Simulation summary

When aluminium sulphide (space group Pna21, no. 33) is calculated with HSE06 hybrid DFT, the calculated band gap is 2.76 eV. As measured, Al2S3 (wurtzite) has a band gap of 4.1 eV (298 K).
When Nb8Al (space group I4/mmm) is calculated with GGA-PBEsol, the density of states within about 0.2 eV of the Fermi level is 1.016 states/eV per atom, the shear modulus (Hill average) is 33.30 GPa, the Young's modulus (Hill average) is 93.95 GPa, the elastic constant C11 is 210.0 GPa, the elastic constant C12 is 175.9 GPa and the elastic constant C13 is 141.1 GPa.
We ran evGW0@r2SCAN on the scandium gallium carbide ScGa3C3 (space group P63/mmc, no. 194) and found that its calculated band gap is 1.16 eV.
We ran HSE06 hybrid DFT on Pb4GeS2Se3 (space group R-3m, no. 166) and found that its density is 7.463 g/cm³, its mean distance to the nearest neighbour is 2.956 Å, its lattice constant a is 4.222 Å, its lattice constant c is 51.99 Å and its mean distance from the Ge site to its 6 nearest neighbours is 2.871 Å.
We ran BEEF-vdW on cobalt metastannate (space group R-3, no. 148) (-3% uniaxial deformation along [0001], cell otherwise fixed) and found that its net magnetic moment is 0.60 μB per atom.
We ran MACE-MPA-0 (machine-learned potential) on intermetallic Co3Pt2Cu (space group C2/m, no. 12) and found that its formation energy is -0.06 eV per atom.
When intermetallic Fe6In2SnPb3 (space group Imm2, no. 44) is calculated with optB86b-vdW (remark: not the ground state), the density of states within about 0.4 eV of the Fermi level is 0.755 states/eV per atom, the spin polarisation near the Fermi level is -34.09 % and the largest spin moment on one atom is 2.213 μB.
When inverse Heusler GaFeMn2 (space group F-43m, no. 216) is calculated with PBEsol+DMFT, the largest lasting moment of a d shell in the paramagnet is 2.456 μB and the largest instantaneous moment of a d shell is 2.895 μB.
When intermetallic PdCu4 (space group Immm, no. 71) is calculated with HSE06 hybrid DFT, the density of states within about 0.2 eV of the Fermi level is 0.228 states/eV per atom.
When intermetallic Sc5Pb4 (space group C2/m, no. 12) is calculated with PET-MAD-S 1.6 (machine-learned potential), the shear modulus (Hill average) is 35.28 GPa, the Young's modulus (Hill average) is 88.11 GPa, the Poisson's ratio (Hill average) is 0.249, the longitudinal speed of sound in a polycrystal is 3.623 km/s, the transverse speed of sound in a polycrystal is 2.095 km/s and the elastic Debye temperature is 239.4 K.
We ran HSE06+D3(BJ) on the vanadium molybdenum selenide V2MoSe6 (space group P1, no. 1) (ordered variant in P1) (remark: doubtful: it includes the strain energy of another functional's geometry) and found that its formation energy is -0.68 eV per atom.
When the tantalum molybdenum telluride TaMo2Te6 (space group P-6m2, no. 187) is calculated with r2SCAN+rVV10, the density of states within about 0.2 eV of the Fermi level is 0.307 states/eV per atom.
We ran PET-OMat-S+D3(BJ) (machine-learned potential) on the beryllium zinc sulfide Be4ZnS5 (space group I-4m2, no. 119) (remark: without LO-TO splitting) and found that its highest zone-center phonon frequency is 656 cm⁻¹.
We ran MACE-MPA-0 (machine-learned potential) on the scandium gallium carbide Sc5Ga2C3 (space group R-3m, no. 166) and found that its lowest optical phonon at the zone centre (negative if imaginary) is 60.41 cm⁻¹.
When Fe3Sn (space group P63/mmc) is calculated with r2SCAN meta-GGA, the density of states within about 0.2 eV of the Fermi level is 0.528 states/eV per atom, the spin polarisation near the Fermi level is -30.42 % and the largest spin moment on one atom is 2.610 μB. Experimentally, it has an ordered moment of 2.27 μB (single crystal, for Fe, 2 K, SQUID saturation magnetisation per Fe).
We ran HSE06 hybrid DFT on Y2ZrO3 (space group P-3m1) (remark: doubtful: it includes the strain energy of another functional's geometry) and found that its formation energy is -2.70 eV per atom.
We ran r2SCAN+rVV10 on the strontium bismuth sulfide Sr3Bi2S6 (space group R-3m, no. 166) and found that its calculated band gap is 1.52 eV.
When intermetallic NbPt6Zn (space group P4/mmm, no. 123) is calculated with SevenNet-0 (machine-learned potential), the shear modulus (Hill average) is 48.46 GPa, the Young's modulus (Hill average) is 135.5 GPa, the elastic constant C11 is 267.0 GPa, the elastic constant C12 is 197.2 GPa, the elastic constant C13 is 195.6 GPa and the elastic constant C33 is 271.3 GPa.
When Sn5Ge10Pb (space group P3m1, no. 156) is calculated with GGA-PBEsol, the volume is 27.4 Å³ per atom.
We ran GGA-PBEsol on Ir4La2GeSi3 (space group P-4m2, no. 115) and found that its volume is 17.5 Å³ per atom.
When the cesium silver zinc selenide CsAgZnSe2 (space group Cmme, no. 67) is calculated with HSE06 hybrid DFT, the calculated band gap is 2.74 eV.
When CsCl-type cadmium(II) oxide (under 3 GPa pressure) is calculated with PET-OMAD-S (machine-learned potential), the volume is 11.8 Å³ per atom. In experiments on CdO (Fm-3m) at ambient pressure, the volume is 12.95 Å³/atom (diffraction).
When Ni2Al3 (space group I4/mmm) (-2.4% uniaxial strain along [100]) is calculated with r2SCAN meta-GGA, the density of states within about 0.2 eV of the Fermi level is 0.246 states/eV per atom, the energy relative to the unstrained cell is 1.409 meV/atom and the uniaxial stress, positive in tension is -1.534 GPa.
We ran SevenNet-0 (machine-learned potential) on the zinc copper selenide Zn3CuSe4 (space group P-43m, no. 215) and found that its volume is 23.1 Å³ per atom.
We ran PBEsol+D3(BJ) on AsSe2 (space group C2/m, no. 12) and found that its volume is 22.5 Å³ per atom.
When C7H3IN4 (space group P21) (at 1.5 GPa) is calculated with RS-DDH, the calculated band gap is 4.15 eV.
We ran r2SCAN meta-GGA on intermetallic Nb2MnIn (space group P4/mmm, no. 123) and found that its formation energy is 0.05 eV per atom.
We ran GGA-PBEsol on TiFe3Cd2 (space group P4/mmm) (on the lattice of TiFe3Al2) and found that its mean distance to the nearest neighbour is 2.467 Å and its mean distance from the Cd site to its 8 nearest neighbours is 2.545 Å.
We ran HSE06 hybrid DFT on Al6GaP2As5 (space group Imm2, no. 44) and found that its calculated smallest direct gap is 2.128 eV.
We ran PET-OMat-S (machine-learned potential) on intermetallic ScPdSn2 (space group P4/nmm, no. 129) and found that its volume is 21.3 Å³ per atom.
When As2SSe2 (space group R-3m, no. 166) (+2.4% uniaxial deformation along [11-20], cell otherwise fixed) is calculated with TM, the mean electron effective mass is 0.15 electron masses.
When the indium sulfide InS2 (space group P-3m1, no. 164) is calculated with HISS, the density of states within about 0.2 eV of the Fermi level is 0.494 states/eV per atom and the mean Fermi velocity is 6.202 10⁵ m/s.